Benchmark for Hg2Mn2SF6 (Fd-3m)

Volume. Calculations give 15.18 Å³/atom with r2SCAN+U. Experiment gives 14.94 Å³/atom (diffraction).